When AlBP$_{2}$ (space group R3m, #160) is calculated with r2SCAN, the mean atomic volume is 16.0 Å³ per atom.
We ran r2SCAN on Sr2FeO2F2 (space group I4/mmm) and found that its mean atomic volume is 14.7 Å³ per atom.
When Pd$_{2}$InAl$_{2}$ (space group C2/m, #12) is calculated with r2SCAN, the mean atomic volume is 17.4 Å³ per atom.
When Hg4ZnSe2Te3 (space group R3m) (-3% biaxial strain in the (11-20) plane) is calculated with GAM, the mean atomic volume is 34.1 Å³ per atom.
When PbGe$_{3}$ (space group I-42d, #122) is calculated with HSE06, the mean atomic volume is 26.9 Å³ per atom.
When Zr$_{6}$BSi$_{2}$ (space group P-62m, #189) is calculated with r2SCAN, the mean atomic volume is 18.7 Å³ per atom.
When Pt$_{2}$Pd$_{3}$ (space group I4/mmm, #139) (biaxially strained by +0.5% in the (110) plane) is calculated with PBEsol, the mean atomic volume is 14.7 Å³ per atom.
We ran BEEF-vdW on CsSrH$_{2}$F (space group P4/mmm, #123) and found that its mean atomic volume is 23.8 Å³ per atom.
When SrAg$_{2}$Si$_{2}$ (space group I4/mmm, #139) is calculated with WC, the mean atomic volume is 19.8 Å³ per atom. In the lab, it shows a volume of 20.11 Å³/atom (diffraction).
We ran HSE06+D3 on AgNCO (space group Cmcm, #63) (remark: doubtful: it relaxed to a cell whose proportions differ from the given one's by over 8%) and found that its mean atomic volume is 15.9 Å³ per atom.
When ordered Mg$_{0.25}$Cd$_{0.25}$Hg$_{0.5}$Te (space group Pm, #6) is calculated with PBEsol, the mean atomic volume is 34.1 Å³ per atom.
When TiRhAs (space group F-43m, #216) is calculated with MS2, the mean atomic volume is 16.7 Å³ per atom. Measurements on TiRhAs (Pnma) find a volume of 14.88 Å³/atom (diffraction).